Calculated properties

1. tetragonal BeCdSi2As4 in I-4: GW (G0W0 from r2SCAN) calculated E_g (direct) 2.06 eV, QP renormalization factor Z_VBM 0.78, quasiparticle residue at the bottom of the conduction band 0.78, calculated E_g (with SOC) 1.85 eV, calculated spin-orbit-corrected direct band-gap energy 1.96 eV
2. Mg5O4(OH)2 in P-3m1: HSE06 calculated E_g (direct) 6.01 eV, calculated E_g (with SOC) 6.00 eV
3. monoclinic K3NpV2Se6 in C2/m: HSE06 calculated E_g (direct) 0.26 eV
4. monoclinic Cd5(BO3)3F in Cm: HSE06 calculated E_g (direct) 3.46 eV, calculated E_g (with SOC) 3.39 eV
5. trigonal Li3PrP2 in P-3m1: HSE06 (remark: 4f levels left out) calculated E_g (direct) 1.36 eV
6. monoclinic CaBi2O5 in C2/c: r2SCAN calculated E_g (direct) 0.34 eV, calculated E_g (with SOC) 0.14 eV
7. cubic CsSnCl3: HSE06 calculated E_g (direct) 1.14 eV, calculated E_g (with SOC) 0.78 eV, calculated spin-orbit-corrected direct band-gap energy 0.78 eV [measured: band gap = 2.83 eV (cubic perovskite, powder, 300 K, UV-visible diffuse reflectance)]
8. monoclinic MnRhO4 in P21/c: HSE06 calculated E_g (direct) 0.98 eV
9. SbO(PO4) in C2/c: GW (G0W0 from r2SCAN) calculated E_g (direct) 6.05 eV, QP renormalization factor Z_VBM 0.78, quasiparticle residue at the bottom of the conduction band 0.84, calculated E_g (with SOC) 6.02 eV, calculated spin-orbit-corrected direct band-gap energy 6.06 eV
10. monoclinic Ba2BiPdO6 in C2/m: HSE06 calculated E_g (direct) 1.67 eV
11. orthorhombic LiTl2MnCl5 in Cmc21: HSE06 calculated E_g (direct) 3.99 eV, calculated E_g (with SOC) 3.38 eV
12. monoclinic V4O3F9 in C2: HSE06 calculated E_g (direct) 2.03 eV